Simulation summary

According to optB88-vdW, CoMo (P4/mmm) has an average volume per atom of 12.9 Å³/atom.

At the HSE06 hybrid DFT level, AlCaSr (P4/nmm) shows an average volume per atom of 36.3 Å³/atom.

According to r2SCAN+D3(BJ), In2MgS4 (I-42m) (remark: doubtful) has a harmonic average of the effective mass of holes over crystal directions of 0.618 m₀.

According to optPBE-vdW, AgLuYO2 (I4mm) has a formation energy of -2.62 eV atom⁻¹.

At the r2SCAN meta-GGA level, LuSbS (I4/mmm) (remark: without LO-TO splitting) shows a highest optical phonon frequency at Γ of 286 cm^-1.

According to HSE06+BSE, thortveitite-type Sc2Si2O7 (under an applied pressure of 6 GPa) has an exciton binding energy (lowest direct state) of 1.148 eV, an E_X (lowest bright state) of 6.025 eV and a real part of the complex refractive index at 589 nm with excitonic effects of 1.878. Experimentally, Sc2Si2O7 (thortveitite, C2/m) at ambient pressure has a refractive index of 1.756 (single crystal, at 589 nm, least principal value).

At the PET-MAD-S 1.6 (machine-learned potential) level, AgAuSn (I4mm) (remark: without LO-TO splitting) shows a highest optical phonon frequency at Γ of 152 cm^-1.

At the GGA-PBEsol level, ScRbO2 (R-3m) shows an average volume per atom of 14.4 Å³/atom. When ScRbO2 (P63/mmc) is measured, the volume is 14.63 Å³/atom (diffraction).

According to HSE06 hybrid DFT, Zr2HfSc (P4/mmm) has a formation energy of 0.09 eV atom⁻¹.

At the PET-OMat-S (machine-learned potential) level, Zn2Cd3Se2Te3 (Imm2) (biaxially strained by +2% in the (010) plane, cell otherwise fixed) (remark: without LO-TO splitting) shows a highest optical phonon frequency at Γ of 181 cm^-1.

At the optB88-vdW level, Sc3MgO (Pm-3m) (remark: without LO-TO splitting) shows a highest optical phonon frequency at Γ of 412 cm^-1.

At the PET-OMAD-S (machine-learned potential) level, Hg4S2SeTe (Cm) shows a formation energy of -0.09 eV atom⁻¹.

At the GGA-PBEsol level, ordered ZnS0.25Se0.75 (Cm) shows an average volume per atom of 21.5 Å³/atom.

According to GFN1-xTB (tight binding), Al4NAs3 (Amm2) (biaxially strained by +1.5% in the (001) plane, cell otherwise fixed) (remark: doubtful: it relaxed to a cell whose proportions differ from the given one's by over 8%) has a strain energy per atom of 3.856 meV atom⁻¹ and a mean in-plane normal stress in the tension-positive convention of 2.138 GPa.

According to PBEsol+DMFT, GaTi2Ge3 (Amm2) (+1.6% (001) biaxial strain) has a long-time d-shell moment in the paramagnet (maximum over sites) of 0.097 μ_B, a largest equal-time local magnetic moment of any d shell of 1.640 μ_B and a quasiparticle mass enhancement of 1.136.

At the GGA-PBEsol level, TaCs2OBrF4 (I4mm) shows a formation energy of -2.83 eV atom⁻¹.

According to r2SCAN+SOC, Au3Ag (Pmm2) (at 4.5 GPa) has a density of states within about 0.2 eV of the Fermi energy of 0.318 states/eV per atom and a Fermi velocity averaged over the Fermi surface of 10.31 10⁵ m/s.

At the PET-OMat-S (machine-learned potential) level, ordered In0.75Ga0.25As (P-4m2) shows an average volume per atom of 28.1 Å³/atom.

At the revTPSS level, AlB4P3As2 (R3m) shows a theoretical energy gap of 0.22 eV.

According to DFT-LDA, hexagonal MoP (+1.6% axial strain in the [1-100] direction) has an average volume per atom of 14.1 Å³/atom. When unstrained MoP (P-6m2) is measured, the volume is 14.35 Å³/atom (diffraction).

According to PBEsol+D4, Cs3SO4F (P-43m) has a ν (Hill average) of 0.311, a speed of sound (longitudinal, polycrystalline) of 3.249 km/s, a polycrystalline transverse sound velocity of 1.703 km/s and a θ_D from the mean sound velocity of 201.5 K.

According to r2SCAN meta-GGA, Hf3S2Se3Te (P3m1) has a density of states within about 0.2 eV of the Fermi energy of 0.167 states/eV per atom.

According to PET-OMat-S (machine-learned potential), W3Te4 (P63/m) (-3% axial strain in the [1-100] direction) has a lowest zone-center optical phonon frequency (negative if imaginary) of 48.50 cm^-1.

At the GGA-PBEsol level, Sc3LuN4 (P-43m) shows a lowest zone-center optical phonon frequency (negative if imaginary) of 166.1 cm^-1, an average ε_∞ of 6.746, a directionally averaged lattice thermal conductivity κ_L at 300 K of 33.95 W m-1 K-1, an average lattice thermal conductivity of the isotopically pure crystal at 300 K of 33.97 W m-1 K-1, a n_∞ (orientational average) of 2.597 and a birefringence (n_e − n_o) of 0.000.

At the r2SCAN+D3(BJ) level, Pt4SSe7 (P3m1) shows a lowest zone-center optical phonon frequency (negative if imaginary) of 22.22 cm^-1.

At the PET-OMAD-S (machine-learned potential) level, Cu4Ag2Ca (I4/mmm) shows an elastic stiffness constant C11 of 144.5 GPa, an elastic stiffness constant C12 of 77.19 GPa, an elastic stiffness constant C13 of 56.50 GPa, an elastic stiffness constant C33 of 179.0 GPa and an elastic stiffness constant C44 of -15.17 GPa.

At the v2-sregTM level, WFePb2O6 (Fm-3m) (with the lattice vectors of Ba2FeWO6) shows a density of states within about 0.2 eV of the Fermi energy of 0.275 states/eV per atom, an electron spin polarization in an energy window around E_F of -100 % and a maximum spin magnetic moment on a single atom of 3.752 μ_B.

At the PET-OMAD-S (machine-learned potential) level, antifluorite K2S ([111] axis strained by +3%, remaining dimensions unchanged) shows a strain energy per atom of 2.825 meV atom⁻¹ and a uniaxial tensile stress (negative in compression) of 0.890 GPa.

At the DFT-LDA level, BaCs2Cl2Br2 (I4/mmm) (remark: doubtful) shows a lowest zone-center optical phonon frequency (negative if imaginary) of -50.59 cm^-1.

At the r2SCAN meta-GGA level, AuCsO2 (Cmcm) shows an average ε_∞ of 3.358 and a n_∞ (orientational average) of 1.833.

At the GGA-PBEsol level, Cd2SnO4 (Pbam) (remark: without LO-TO splitting) shows a highest optical phonon frequency at Γ of 587 cm^-1.

According to GW (G0W0@r2SCAN), Ca4Mg2SbAsBi2 (Cm) has a theoretical direct band gap of 1.681 eV.